DFT results

We ran LC-ωPBE+SOC on Pb4CdSe2Te3 (space group I4mm) and found that its theoretical band gap is 2.84 eV.

We ran MS0 on Sc₅MnPd₄ (space group P4/mmm) (spins antiparallel between neighbouring (110) planes) (remark: doubtful: it includes the strain energy of another functional's geometry) and found that its energy relative to the ferromagnetic start is -16.95 meV per Mn atom.

We ran MACE-MPA-0 (machine-learned potential) on Cs2TaOBr5 (space group I4mm) and found that its volume is 37.7 Å³ per atom.

We ran GGA-PBEsol on RhCo₃ (space group Imm2) (remark: without LO-TO splitting) and found that its highest zone-center phonon is 306 cm⁻¹.

We ran HSE06 hybrid DFT on WSn4C5 (space group P3m1) (remark: doubtful: it includes the strain energy of another functional's geometry) and found that its formation energy is 0.88 eV per atom.

We ran HSE06+D3(BJ) on C7H10O5 (space group P21) (at 3 GPa) (remark: without LO-TO splitting) and found that its highest zone-center phonon is 3343 cm⁻¹.

When MgZrTe₂ (space group P6₃/mmc) is calculated with r²SCANh, the theoretical band gap is 0.70 eV.

When Mg₂BiSbO₆ (space group R-3) is calculated with GGA-PBEsol, the hole mass (harmonic mean over directions) is 2.210 m_e and the median energy of the optical transitions is 6.389 eV.

We ran r2SCAN meta-GGA on NbPt₆Ga (space group P4/mmm) and found that its volume is 15.4 Å³ per atom.

Experimentally, C10H12N2O8S2 (P-1) at ambient pressure has a volume of 10.53 Å³/atom (diffraction). We ran rVV10 on C₁₀H₁₂N₂O₈S₂ (space group P-1) (under an applied pressure of 1 GPa) and found that its volume is 9.8 Å³ per atom.

We ran WC on Ag₄AuIn₃ (space group P2/m) (remark: doubtful: it includes the strain energy of another functional's geometry) and found that its formation energy is -0.04 eV per atom.

When Cu₃AgAl₃ (space group R3) is calculated with vdW-DF2 (remark: doubtful: it includes the strain energy of another functional's geometry), the energy relative to the P1 order with 50% unlike pairs is 9.759 meV/atom.

We ran HSE06 hybrid DFT on BaAuZn₂Ge (space group I4mm) and found that its volume is 22.4 Å³ per atom.

When CaZrTeO₆ (space group P312) is calculated with HSE06 hybrid DFT, the formation energy is -2.44 eV per atom.

We ran optB86b-vdW on Cu₃Mg (space group Pm-3m) (remark: without LO-TO splitting) and found that its highest zone-center phonon is 304 cm⁻¹.

When Ni3CuIn2 (space group P3m1) (on the lattice of Au3CuIn2) is calculated with optB88-vdW (remark: doubtful: a control may not isolate what it is meant to, or may not be quite as described), the magnetic moment is 0.00 μB per atom.